Simulation summary

r²SCAN+rVV10 gives RbNbB<sub>2</sub>O<sub>6</sub> (space group Pmn2<sub>1</sub>, no. 31) a mean atomic volume of 14 Å³ per atom. When RbNbB2O6 (Pc) is measured, the volume is 13.71 Å³/atom (diffraction).

LDA predicts that GdMoC<sub>2</sub> (space group Pnma, no. 62) has a mean atomic volume of 13 Å³ per atom.

HSE06 predicts that Rb2CdO2 (space group Pbcn) has a mean atomic volume of 21 Å³ per atom.

r2SCAN predicts that CuNiF<sub>6</sub> (space group P-1, no. 2) has a mean atomic volume of 11 Å³ per atom.

r²SCAN+rVV10 gives RbP<sub>2</sub>N<sub>3</sub>S (space group Pma2, no. 28) a mean atomic volume of 16 Å³ per atom.

PBE0 predicts that RbBiF6 (space group R-3) has a mean atomic volume of 18 Å³ per atom. In the lab, it shows a volume of 16.93 Å³/atom (diffraction).

PBE predicts that AcPt<sub>3</sub>B (space group P4mm, no. 99) has a mean atomic volume of 18 Å³ per atom.

r2SCAN gives Cr<sub>2</sub>Ir<sub>3</sub> (space group P-3m1, no. 164) (non-spin-polarized) a mean atomic volume of 13 Å³ per atom.

r2SCAN predicts that CuCoO3 (space group R-3) has a mean atomic volume of 9 Å³ per atom.

HSE06 gives Ba<sub>3</sub>Er<sub>2</sub>O<sub>6</sub> (space group C2/m, no. 12) a mean atomic volume of 19 Å³ per atom.

r²SCANh predicts that BPS<sub>4</sub> (space group I222, no. 23) has a mean atomic volume of 24 Å³ per atom. In experiments on it, the volume is 22.15 Å³/atom (diffraction).

r2SCAN gives ThTi<sub>2</sub>N<sub>4</sub> (space group R-3m, no. 166) a mean atomic volume of 13 Å³ per atom.

r²SCAN+U gives MgTiO<sub>3</sub> (space group P-31c, no. 163) (non-spin-polarized) a mean atomic volume of 10 Å³ per atom. When MgTiO3 (R-3) is measured, the volume is 10.25 Å³/atom (diffraction).

PBE predicts that Ba<sub>5</sub>I<sub>8</sub>Cl<sub>2</sub> (space group C2/m, no. 12) has a mean atomic volume of 49 Å³ per atom.

r²SCAN+U gives Li<sub>2</sub>MnF<sub>4</sub> (space group Aea2, no. 41) a mean atomic volume of 12 Å³ per atom.

r²SCANh gives Si<sub>2</sub>P<sub>2</sub>Se (space group Imm2, no. 44) a mean atomic volume of 21 Å³ per atom.